Calculated properties

crystal, space group, case, theory, remark, result, experiment
tetragonal ordered TlSe₀.₅S₀.₅, #127, temperature: 300, Boltzmann equation in r2SCAN+rVV10, -, "isotropic average of the lattice thermal conductivity tensor at room temperature (Boltzmann transport, r2SCAN meta-GGA) 0.56 W m⁻¹ K⁻¹; minimum over directions of the lattice thermal conductivity κ_l at room temperature from r2SCAN Boltzmann transport 0.34 W m⁻¹ K⁻¹; max-to-min anisotropy ratio of the phonon thermal conductivity at room temperature from r²SCAN BTE calculations 2.97; mean phonon Γ/ω at room temperature (r2SCAN BTE) 7.57 %; proportion of κ_L due to wave-like phonon tunnelling at room temperature (Boltzmann equation, r2SCAN) 20.41 %", -
Rb2CuVO4, Pmn21, -, HSE06, -, computed E_gap 4.5 eV, -
tetragonal TlAuGeTe₃, #124, (201) surface plane, r2SCAN, -, surface energy σ 0.2 J/m^2, -
RuAlB, Cmcm, (131) surface, r2SCAN, -, electron work function 4.5 eV, -
dolomite-type SrSn(BO₃)₂, -, -, r2SCAN, -, atomic volume 12 Å³ per atom, volume = 11.82 Å³/atom (diffraction)
Sb2Se, P-3m1, -, r2SCAN+D4, -, total magnetic moment per atom 0.0 μ_B/atom, -
hexagonal Zr₂N₂Te, #194, -, HSE06, -, ρ 6.81 g cm⁻³; formation energy with respect to competing phases -58 meV per atom, -
monoclinic Mn₃TiO₈, #6, -, "r2SCAN+U, with HSE06's ε∞", -, static dielectric constant ε_0 20, -
orthorhombic WO₃ (tungsten trioxide), #57, -, phonons at Γ and the response to a field (r2SCAN), -, static relative permittivity supplied to AMSET 41.2; effective polar phonon energy 82 meV, -
orthorhombic Mg₂AlO₂(BO₃), #55, temperature: 300, r2SCAN, -, "lattice thermal conductivity along the c axis at room temperature (BTE, r2SCAN) 29.05 W m⁻¹ K⁻¹", -
GaVO4, Pa-3, -, r2SCAN, -, atomic volume 16 Å³ per atom, -
rhombohedral La₂SbTe, #166, -, "r2SCAN+rVV10, harmonic", -, "min. optical phonon freq. at Γ (DFT-r2SCAN, neg. if imag.) 98 cm⁻¹; highest Γ-point phonon frequency without LO-TO splitting (r2SCAN) 150 cm⁻¹; min. cell-doubling phonon freq. (r2SCAN, imaginary as negative) 55 cm⁻¹; frequency of the most unstable phonon mode from r2SCAN (negative, or 0 if all modes are stable) 0 cm⁻¹; ω_max (r2SCAN) 150 cm⁻¹; centre of gravity of the r²SCAN vibrational density of states 105 cm⁻¹", -
rhombohedral SbOCl (antimony oxychloride), #148, "gap: HSE06, wavelength: 193, period: 100, width: 30, height: 150", "r2SCAN with the gap of HSE06, with independent particles", -, film refractive index at 193 nm 2.19; film extinction coefficient at 193 nm 1.39, -
triclinic Lu₄Ti₃O₁₂, #2, -, r2SCAN, -, heat of formation -3.6 eV/atom, -
orthorhombic NaInSb₄, #62, -, r2SCAN, -, shear modulus 12 GPa; elastic modulus (E) 30 GPa, -
B8 beryllium telluride, -, (101̄0) surface plane, r2SCAN, perhaps lowered by a distortion, surface energy σ 0.1 J/m^2, -
orthorhombic HoCo₂NiB₂, #65, -, r2SCAN, 4f moments left out, maximum on-site magnetic moment 0.66 μB; μ_0M 0.00 T; magnitude of the spin polarization at the Fermi level 0.00 %; energy advantage of parallel spin alignment over the best alternative arrangement -8 meV per magnetic atom, -
tetragonal ZnPt₂O₃, #119, -, HSE06, -, computed E_gap 1.6 eV, -
FeAl(BO3)2, R-3, "temperature: 300, grain: 20, mass of: Al, mass: 55.9", "Boltzmann equation in r2SCAN+U, with Al's mass set to 55.9", without scattering by spins, "average lattice thermal conductivity at room temperature (BTE, r2SCAN+U) with the atomic mass of one element changed 19.52 W m⁻¹ K⁻¹; lattice thermal conductivity along the most conductive direction at room temperature from the Boltzmann transport equation (r2SCAN+U, atomic mass of one element changed) 20.50 W m⁻¹ K⁻¹; lowest directional κ_L at room temperature (r2SCAN+U, phonon BTE, one element's mass altered) 17.56 W m⁻¹ K⁻¹; max/min anisotropy of κ_lat at room temperature from the r2SCAN+U phonon BTE with mass substitution on one element 1.17; average κ_L without isotope scattering at room temperature (r2SCAN+U BTE, one element's mass changed) 19.74 W m⁻¹ K⁻¹; κ_L along a at room temperature (r2SCAN+U BTE, one element's mass changed) 20.50 W m⁻¹ K⁻¹", -
monoclinic NbS₂ (niobium disulfide), #12, (201̄) surface plane, r2SCAN+rVV10, -, surface energy σ 0.2 J/m^2, -
tetragonal AlAsO₄ (aluminum arsenate), #109, -, HSE06, -, computed min. direct gap 2.90 eV; computed band-gap energy (incl. SOC) 2.90 eV, -
tetragonal ordered Mg₀.₅Hg₀.₂₅Cd₀.₂₅S, #111, (001) surface plane, r2SCAN, -, surface energy σ 0.5 J/m^2, -
tetragonal ordered Mg₀.₈₇₅Zn₀.₁₂₅O, #123, (001) surface plane, r2SCAN, -, surface energy σ 1.0 J/m^2, -
orthorhombic Cu₂In₃Sn, #42, -, r2SCAN, -, atomic volume 20 Å³ per atom, -
CaMg2P2, P-3m1, -, HSE06, -, heat of formation -1.1 eV/atom, -
tetragonal ordered Mg₀.₈Cd₀.₂S, #87, -, HSE06, -, computed min. direct gap 3.27 eV, -
monoclinic Be₃TeSe₂, #9, (101) surface plane, r2SCAN+rVV10, -, surface energy σ 0.6 J/m^2, -
rhombohedral Ag₂MgGeTe₄, #166, (011̄5) surface plane, r2SCAN+rVV10, -, surface energy σ 0.5 J/m^2, -
hexagonal CaCuZn₄, #187, (202̄1) surface plane, PBEsol, -, surface energy σ 1.2 J/m^2, -
monoclinic BaCu₂O₄, #12, temperature: 300, r2SCAN+U, -, "κ_ph ∥ c (300 K, BTE, r2SCAN with Hubbard U) 2.97 W m⁻¹ K⁻¹", -
La4Gd4Cu4ZrTiO20, P-1, -, r2SCAN+U, -, maximum on-site magnetic moment 6.84 μB; μ_0M 0.00 T; energy advantage of parallel spin alignment over the best alternative arrangement -76 meV per magnetic atom, -
orthorhombic GdAgTi₂O₆, #36, -, HSE06, -, computed E_gap 3.7 eV, -